First-principles data

At the PET-OMAD-S (machine-learned potential) level, LaSc3P4 (Pm-3m) shows a shear sound speed (polycrystalline) of 3.198 km s⁻¹ and a Debye temperature ΘD from the average sound velocity of 385.9 K.
At the PBEsol level, chalcopyrite CuGaSe2 (I-42d) shows a volume of 21.5 Å3/atom. Experimentally, CuGaSe2 (I-42d) has a volume of 21.76 Å³/atom (293 K, diffraction).